Simulation summary

DFT-PBEsol run on Sr2Au2GeSi in P4mm finished: basal-plane resistivity scaling figure of merit (ρ_0λ) = 12.85 10⁻¹⁶ Ω m², ρλ product along [001] = 51.21 10⁻¹⁶ Ω m², Poisson's ratio (Voigt–Reuss–Hill average) = 0.297, polycrystalline P-wave velocity = 3.283 km/s, polycrystalline transverse sound velocity = 1.765 km/s, Debye characteristic temperature from elastic data = 203.7 K
DFT-PBEsol run on K2PbSnBi2 in P3m1 finished: lowest zone-center optical phonon frequency (negative if imaginary) = 25.22 cm-1
DFT-PBEsol run on YRhAu₂ in I4/mmm finished: C13 = 116.3 GPa, C33 = 208.0 GPa, C44 = 73.02 GPa, intraband plasma frequency ω_p (isotropic average) = 3.419 eV, ħω_p,ab = 3.085 eV, c-axis Drude plasma frequency = 4.005 eV
DFT-PBEsol run on K₂PdS₂ in Immm (remark: without LO-TO splitting) finished: maximum zone-center phonon frequency (no LO-TO splitting) = 323 cm-1
DFT (r2SCAN) run on La₄Lu₂O₉ in P3m1 (remark: without LO-TO splitting) finished: maximum zone-center phonon frequency (no LO-TO splitting) = 573 cm-1
DFT (r2SCAN) run on Tl₂O₆BrCl in R3m finished: average electronic part of the relative permittivity = 3.407, static refractive index n(0) averaged over directions = 1.846, double refraction (n_e − n_o) = -0.157
DFT-PBEsol run on BaRuNiO₆ in P312 finished: lowest zone-center optical phonon frequency (negative if imaginary) = 88.09 cm-1
hybrid DFT (HSE06) run on Cd₄BeTe₅ in R3m, [0001] axis strained uniaxially by +1% finished: calculated E_g^dir = 1.684 eV
r2SCAN+SOC run on LaMoN₃ in Pmc2₁, [010] axis strained uniaxially by +1.6% finished: mean atomic volume = 13.6 Å³/atom
WC run on KNaLi2Se2 in P4mm finished: mean atomic volume = 22.2 Å³/atom
DFT (r2SCAN) run on AlBNP in Pmc21, +3% biaxial strain in the (100) plane, other dimensions held finished: average nearest-neighbor distance = 1.805 Å, minimum first-shell coordination distance d_min of Al = 1.932 Å, maximum distance from Al to its first-shell neighbors = 1.932 Å
DFT-PBEsol run on YIn₅Bi₂O₁₄ in C2/m finished: electron effective mass = 0.16 m_0
r2SCAN+D3(BJ) run on Cd2Si in Fm-3m finished: formation energy per atom = 0.21 eV per atom
DFT (r2SCAN) run on ordered Ba₂Sb₀.₂₅As₀.₇₅ in Amm2 finished: mean atomic volume = 39.6 Å³/atom
DFT-PBEsol run on Mg4Pt3AuAlGa in P1 finished: mean atomic volume = 17.6 Å³/atom
DFT (r2SCAN) run on TaNb₂Au₆Pb₃ in Cmmm finished: mean atomic volume = 20.4 Å³/atom
DFT (r2SCAN) run on SrCaCdS₃ in C2/c finished: polycrystalline transverse sound velocity = 2.864 km/s, Debye characteristic temperature from elastic data = 330.9 K
hybrid DFT (HSE06) run on Cd6Se3STe2 in C2 finished: largest normal-mode wavenumber at the simulation cell's Brillouin-zone center = 249.4 cm-1, Cd₃Se₂Te–Cd₃S₂Te mixing energy (I-4m2 endmembers as reference) = 1.199 meV atom⁻¹
DFT (LDA) run on NaMgBN2 in I-4m2 finished: mean atomic volume = 14.3 Å³/atom
hybrid DFT (HSE06) run on Cu₃Ag in P-6m2 (remark: without LO-TO splitting) finished: maximum zone-center phonon frequency (no LO-TO splitting) = 218 cm-1
DFT (LDA) run on D019 MoCo₃ in P6₃/mmc (remark: doubtful: it includes the strain energy of another functional's geometry) finished: formation energy per atom = -0.15 eV per atom; vs expt.: formation enthalpy -21.2 kJ/mol (298 K, solid-electrolyte emf data)
SevenNet-l3i5+D3(BJ) (machine-learned potential) run on NbRhGe in F-43m finished: mean atomic volume = 17.4 Å³/atom
DFT (r2SCAN) run on BeZnGe2Sb3P in P1 finished: calculated E_g^dir = 0.703 eV
HSE12s+SOC run on Zr₂N in P4₂/mnm finished: density of electronic states g(E) within roughly 0.2 eV on either side of the Fermi level = 0.377 states/eV per atom
DFT (r2SCAN) run on BaLaMnO₄ in I4mm finished: density of electronic states g(E) within roughly 0.2 eV on either side of the Fermi level = 0.138 states/eV per atom, spin polarization near the Fermi level = 100 %, maximum local spin moment = 3.511 μB
DFT (r2SCAN) run on Mg₂ZrO₄ in Imma finished: electron effective mass = 1.21 m_0
SevenNet-l3i5 (machine-learned potential) run on Li3PS3 in R3m finished: Hill-averaged shear modulus G_H = 7.00 GPa, E_Hill = 19.14 GPa, C11 = 38.00 GPa, C12 = 10.13 GPa, C13 = 19.22 GPa, C33 = 47.27 GPa
r2SCAN+D4 run on Sr₂Au₂PSb in Amm2 finished: mean atomic volume = 25.5 Å³/atom
hybrid DFT (HSE06) run on ordered BaMg₁.₅Zn₀.₅ in R-3m finished: lowest zone-center optical phonon frequency (negative if imaginary) = 61.90 cm-1
DFT-PBEsol run on Ta₄Mo₃ in P6/mmm finished: lowest zone-center optical phonon frequency (negative if imaginary) = 91.47 cm-1
PET-OMat-S (machine-learned potential) run on SrCdAg₅ in I-4m2 finished: lowest zone-center optical phonon frequency (negative if imaginary) = 55.93 cm-1
AM05 run on AlGa2P2Sb in Cm finished: calculated E_g^dir = 0.888 eV